Calculated properties

Compound & Space group & Case & Functional & Result & measured \\
\hline
AgSb2Au & Cmmm & at 1.5 GPa & DFT (PBE) & N(E) within ~0.2 eV of E$_{F}$ 0.385 states/eV per atom; mean Fermi speed 12.25 10⁵ m/s & - \\
Zr$_{3}$P$_{2}$S$_{3}$ & #189 & - & DFT (PBEsol) & formation energy per atom -1.25 eV/atom & - \\
Al$_{2}$Ga$_{3}$BN$_{6}$ & #8 & under an applied pressure of 6 GPa & DFT (PBEsol) & hole effective mass (harmonic mean over directions) 0.695 mₑ & - \\
CaMgSi & Pnma & +0.8% uniaxial strain along [001] & DFT (PBE) & maximum first-shell bond length around silicon 3.204 Å; average transverse strain -0.179 % & - \\
matlockite-type CaHBr & - & (001) biaxial strain, ε = +1% & GW (G0W0@PBE) & computed band gap 6.10 eV & - \\
Ag$_{2}$Te & #216 & - & PET-MAD-S 1.6 (machine-learned potential) & mean atomic volume 24.0 Å^3/atom & Ag2Te (P21/c): volume = 22.61 Å³/atom (diffraction) \\
Ge2SeTe & Pmn21 & - & hybrid DFT (HSE06) & computed E$_{g}$ (direct) 1.035 eV & - \\
ScVS2Se2 & P3m1 & - & PBE+D3(BJ) & mean atomic volume 20.0 Å^3/atom & - \\